{"formula": "C14 Co3Nb2Si", "xc": "DFT-r2SCAN", "volume [Å³ per atom]": 12.6}
{"formula": "LuCuS2", "sg": "P3m1", "lab value": "LuCuS2 (Pnma): volume 20.06 Å³/atom (diffraction)", "xc": "DFT-r2SCAN", "volume [Å³ per atom]": 19.4}
{"formula": "In2Cd4O7", "sg": "P63/mmc", "xc": "DFT-r2SCAN", "volume [Å³ per atom]": 15.2}
{"formula": "CuNa2As", "sg": "Cmcm", "xc": "DFT-r2SCAN", "volume [Å³ per atom]": 20.7}
{"formula": "GaNb4B", "sg": "Cmcm", "xc": "DFT-r2SCAN", "volume [Å³ per atom]": 15.2}
{"formula": "ZrSc3O", "sg": "P4/mmm", "xc": "r²SCAN+rVV10", "volume [Å³ per atom]": 18.7}
{"formula": "Ca2AuIn", "sg": "Fm-3m", "xc": "DFT-r2SCAN", "volume [Å³ per atom]": 25.7}
{"formula": "Ca5Ag3", "sg": "I4/mcm", "lab value": "volume 30.32 Å³/atom (diffraction)", "xc": "DFT-r2SCAN", "volume [Å³ per atom]": 29.5}
{"formula": "Pr3Bi2Te", "sg": "C2/c", "xc": "r²SCAN+rVV10", "volume [Å³ per atom]": 34.0}
{"formula": "HfMoN", "sg": "P4/nmm", "xc": "DFT-r2SCAN", "volume [Å³ per atom]": 13.1}
{"formula": "Tc2N", "sg": "P63/mmc", "xc": "DFT-r2SCAN", "volume [Å³ per atom]": 11.1}
{"formula": "ordered Hf0.75Zr0.25O2", "sg": "I-42m", "xc": "DFT-r2SCAN", "volume [Å³ per atom]": 11.1}